Bi₅SbTe₉ in Cm was studied in r2SCAN+D3(BJ), where its unit-cell parameter a equals 22.74 Å, its cell length b equals 4.367 Å, its c-axis lattice parameter equals 10.81 Å, its ρ_calc equals 7.367 g cm⁻³, its nearest-neighbor distance averaged over all atoms equals 3.074 Å and its conventional unit-cell parameter β equals 103.6 °. Within r2SCAN, Al₆CuNi₂Rh₃ in C2/m is found to have a unit-cell parameter a of 8.330 Å, a cell length b of 5.893 Å and a c-axis lattice parameter of 6.604 Å. Within r2SCAN, Ge replacing Ni in L12 FeNi₃ (1 in 24) is found to have a unit-cell parameter a of 3.526 Å, an average distance from the impurity site to the 12 nearest atoms of 2.522 Å and a relative change in volume per atom of 0.996 %. Within r2SCAN, TaZrN₃ in Pnma is found to have a unit-cell parameter a of 5.736 Å, a cell length b of 3.095 Å and a c-axis lattice parameter of 12.08 Å. Within r2SCAN, Au replacing Ni in Al₆Cu₂AgNi in P3m1 (1 in 4) is found to have a unit-cell parameter a of 4.171 Å, a c-axis lattice parameter of 10.13 Å, an average distance from the impurity site to the 11 nearest atoms of 2.724 Å and a relative change in volume per atom of 1.947 %. Sr2AgCu3P4 in P-4m2 was studied in r2SCAN, where its unit-cell parameter a equals 4.223 Å and its c-axis lattice parameter equals 9.885 Å. Ti₃Zr₂Si₄ in P2₁/c was studied in r2SCAN, where its unit-cell parameter a equals 6.827 Å, its cell length b equals 6.816 Å, its c-axis lattice parameter equals 6.636 Å, its ρ_calc equals 4.987 g cm⁻³, its nearest-neighbor distance averaged over all atoms equals 2.540 Å and its conventional unit-cell parameter β equals 109.0 °. Within r2SCAN, Hg replacing Ag in AgAuC₄N₄ in P2/c (1 in 4) is found to have a unit-cell parameter a of 5.911 Å, a cell length b of 5.392 Å, a c-axis lattice parameter of 13.43 Å, an average distance from the impurity site to the 4 nearest atoms of 2.510 Å and a relative change in volume per atom of 1.502 %. WCu₂O₄ in P1̄ was studied in r2SCAN, where its unit-cell parameter a equals 5.861 Å, its cell length b equals 7.895 Å and its c-axis lattice parameter equals 8.140 Å. Within r2SCAN, Sr2MgS3 in P-3m1 is found to have a unit-cell parameter a of 4.078 Å and a c-axis lattice parameter of 10.01 Å. OsOF₃ in Cmcm was studied in r2SCAN+D3(BJ) (remark: doubtful), where its unit-cell parameter a equals 8.056 Å. Within r2SCAN, MgBaK₂P₂O₈ in P3̄m1 is found to have a unit-cell parameter a of 5.425 Å and a c-axis lattice parameter of 7.220 Å. In replacing Si in Sc₆SiS₅ in C2/m (1 in 4) was studied in r2SCAN, where its unit-cell parameter a equals 6.468 Å, its cell length b equals 11.19 Å, its c-axis lattice parameter equals 6.462 Å, its average distance from the impurity site to the 6 nearest atoms equals 2.744 Å and its relative change in volume per atom equals 0.880 %. Li substituting for Nb in Mg3Nb6O11 in P-3m1 (1 in 12) was studied in r2SCAN, where its unit-cell parameter a equals 6.018 Å, its c-axis lattice parameter equals 7.425 Å, its average distance from the impurity site to the 5 nearest atoms equals 2.101 Å and its relative change in volume per atom equals -1.125 %. Pb replacing In (site 2 of 2) in In₃Y₉N₂ in P3̄m1 (1 in 6) was studied in r2SCAN, where its unit-cell parameter a equals 6.843 Å, its c-axis lattice parameter equals 8.401 Å, its average distance from the impurity site to the 12 nearest atoms equals 3.434 Å and its relative change in volume per atom equals 0.117 %. Within r2SCAN, Cd replacing Al in Al₃RhSc₃Si₂ in P6̄2m (1 in 9) is found to have a unit-cell parameter a of 6.625 Å, a c-axis lattice parameter of 4.073 Å, an average distance from the impurity site to the 12 nearest atoms of 2.915 Å and a relative change in volume per atom of 1.224 %. Within PBEsol, Mn₃BaAs₃ in P6₃/m is found to have a unit-cell parameter a of 8.658 Å, a c-axis lattice parameter of 4.075 Å, a ρ_calc of 6.614 g cm⁻³, a nearest-neighbor distance averaged over all atoms of 2.516 Å and a shortest interatomic distance of 2.387 Å. Within HSE06, ScLaO₃ in P6̄m2 is found to have a unit-cell parameter a of 5.963 Å, a c-axis lattice parameter of 3.007 Å, a ρ_calc of 4.157 g cm⁻³, a nearest-neighbor distance averaged over all atoms of 2.220 Å and an avg. distance from Sc to its 6 NNs of 2.175 Å. Measurements on ScLaO3 (perovskite, Pnma) find a density of 5.786 g/cm³ (from unit-cell volume). In substituting for Ge (site 2 of 2) in Ge2Sb4S3Te5 in Cm (1 in 6) was studied in r2SCAN+rVV10, where its unit-cell parameter a equals 7.172 Å, its cell length b equals 4.145 Å, its c-axis lattice parameter equals 26.76 Å, its average distance from the impurity site to the 6 nearest atoms equals 2.887 Å and its relative change in volume per atom equals 1.060 %. Within HSE06, α-NiK₃O₂ is found to have a unit-cell parameter a of 6.045 Å and a c-axis lattice parameter of 13.98 Å. In the lab, it shows a = 6.034, c = 14.062 Å (303 K, powder X-ray diffraction). Within HSE06, Se replacing Br in CsO₃Br in R3m (1 in 9) is found to have a unit-cell parameter a of 6.579 Å, a c-axis lattice parameter of 8.554 Å, an average distance from the impurity site to the 3 nearest atoms of 1.648 Å and a relative change in volume per atom of 0.281 %. Within PBEsol, In₂Li₃ in R3̄m is found to have a unit-cell parameter a of 4.693 Å, a c-axis lattice parameter of 14.46 Å, a ρ_calc of 4.526 g cm⁻³, a nearest-neighbor distance averaged over all atoms of 2.816 Å and a shortest interatomic distance of 2.768 Å. When it is measured, a = 4.74, c = 14.7 Å (single crystal, single-crystal X-ray diffraction). Within PBEsol, Ga replacing Si (4-fold site) in Pt₂PuSi₂ in P4/nmm (12.5% Ga) (remark: not the ground state) is found to have a unit-cell parameter a of 4.163 Å, a c-axis lattice parameter of 9.923 Å, an average distance from the impurity site to the 4 nearest atoms of 2.485 Å and a relative change in volume per atom of 0.667 %. Within r2SCAN, Ca2MnO4 in Cmce (remark: not the ground state) is found to have a unit-cell parameter a of 12.10 Å, a cell length b of 5.179 Å and a c-axis lattice parameter of 5.180 Å. Pt replacing Ag in AgIF₆ in Fm3̄m (1 in 4) was studied in r2SCAN, where its unit-cell parameter a equals 8.766 Å. Ni₅Fe₂Cr in I4/mmm was studied in PBEsol (remark: doubtful), where its unit-cell parameter a equals 4.925 Å and its c-axis lattice parameter equals 7.087 Å. Within r2SCAN, Cr replacing Cu in Heusler AlCu₂Ti (1 in 16) is found to have a unit-cell parameter a of 5.981 Å, an average distance from the impurity site to the 8 nearest atoms of 2.567 Å and a relative change in volume per atom of 0.051 %. N replacing S (site 2 of 2) in SeS in P2₁2₁2₁ (1 in 16) was studied in r2SCAN+D3(BJ), where its unit-cell parameter a equals 6.837 Å, its cell length b equals 7.326 Å, its c-axis lattice parameter equals 8.335 Å, its average distance from the impurity site to the 2 nearest atoms equals 1.790 Å and its relative change in volume per atom equals -1.302 %. As replacing S (site 5 of 8) in Pt₂Sn₃S₈Se₂ in P3m1 (1 in 24) was studied in r2SCAN+D3(BJ), where its unit-cell parameter a equals 3.663 Å, its c-axis lattice parameter equals 28.02 Å, its average distance from the impurity site to the 3 nearest atoms equals 2.454 Å and its relative change in volume per atom equals -0.591 %. Within PBEsol, a (110)-oriented film of CoIr₂Ge₄ (about 10 Å thick (on the ordered crystal's own axes)) is found to have a unit-cell parameter a of 6.139 Å, a cell length b of 6.145 Å, a nearest-neighbor distance averaged over all atoms of 2.319 Å and a distance between the outermost atomic planes of 8.944 Å. Within PBEsol, VRbCl₆ in Imm2 is found to have a unit-cell parameter a of 6.883 Å, a cell length b of 6.909 Å, a c-axis lattice parameter of 9.719 Å, a ρ_calc of 2.509 g cm⁻³, a nearest-neighbor distance averaged over all atoms of 2.403 Å and an avg. distance from Rb to its 12 NNs of 3.449 Å. S replacing As (site 1 of 3) in Ga₇As₆Sb in Cm (1 in 12) was studied in r2SCAN, where its unit-cell parameter a equals 7.040 Å, its cell length b equals 28.43 Å, its c-axis lattice parameter equals 4.068 Å, its average distance from the impurity site to the 4 nearest atoms equals 2.489 Å and its relative change in volume per atom equals 0.666 %.